Calculated properties

WRu2Li in Fm-3m by HSE06 -> calculated VBM–CBM gap 0.00 eV
BaIrNiAu in R3m, No. 160 by r2SCAN -> (ρλ)_ab 14.59 10⁻¹⁶ Ω m², ρλ along the c-axis 108.0 10⁻¹⁶ Ω m²
W₂CSi in Pmm2, No. 25 by rMS-RPBEl -> average volume per atom 13.1 Å^3/atom
GaIn4N5 in Imm2 by evGW0@r2SCAN -> calculated VBM–CBM gap 0.30 eV; vs observed: Ga0.2In0.8N (alloy, P63mc): band gap 0.98 eV (film, 10 K, photoluminescence)
Mg₄CuZn in I422, No. 97 by r2SCAN -> average volume per atom 18.5 Å^3/atom
AgCuHgSnTe4 in I-4 by HSE06 -> calculated VBM–CBM gap 0.34 eV
ordered MgS₀.₂₅Se₀.₇₅ in R3m, No. 160 by LDA -> E_f -1.30 eV atom⁻¹
In₄Bi₃Sb in P4̄3m, No. 215 by r2SCAN -> average volume per atom 37.7 Å^3/atom
YGaO₃ in R32, No. 155 by PET-MAD-S 1.6 (machine-learned potential) -> C44 66.13 GPa, isotropic Poisson ratio (VRH) 0.320, v_L (polycrystal) 6.859 km/s, transverse sound velocity v_t of the polycrystalline aggregate 3.531 km/s, Θ_D (elastic) 513.5 K
La₃Pb₂Ga in P3̄m1, No. 164 by LDA -> density of states within about 0.2 eV of the Fermi energy 0.971 states/eV per atom
Al2CO in P-4m2, +2% biaxial strain in the (001) plane by r2SCAN -> a-axis lattice constant 3.338 angstrom, unit-cell parameter c 4.015 angstrom, ρ_calc 3.043 g/cm3, ⟨d_NN⟩ 1.939 angstrom, minimum first-shell distance around O 1.965 angstrom, first-shell O bond distance (max.) 1.965 angstrom; vs observed: unstrained Al2CO (wurtzite type, P63mc): density 3.09 g/cm³ (X-ray density, x-ray diffraction)
FeAl in Imma, No. 74, +2% biaxial strain in the (001) plane by WC -> total magnetic moment per atom 0.95 Bohr magnetons per atom
RbLi2BiBr3Cl3 in P1, +0.5% biaxial strain in the (100) plane by r2SCAN -> min. optical phonon freq. at Γ (imag. as negative) 37.40 1/cm, mean clamped-ion dielectric constant 2.915, long-wavelength index of refraction (isotropic average) 1.707
LiRu in P6̄m2, No. 187 by HSE06 (remark: doubtful: it includes the strain energy of another functional's geometry) -> E_f 0.21 eV atom⁻¹
Ag₃SiF₇ in Cm, No. 8 by PBEsol (remark: without LO-TO splitting) -> top zone-centre optical mode 696 1/cm
TeSe2 in C2 by optB86b-vdW (remark: doubtful: it relaxed to a cell whose proportions differ from the given one's by over 8%) -> average volume per atom 27.4 Å^3/atom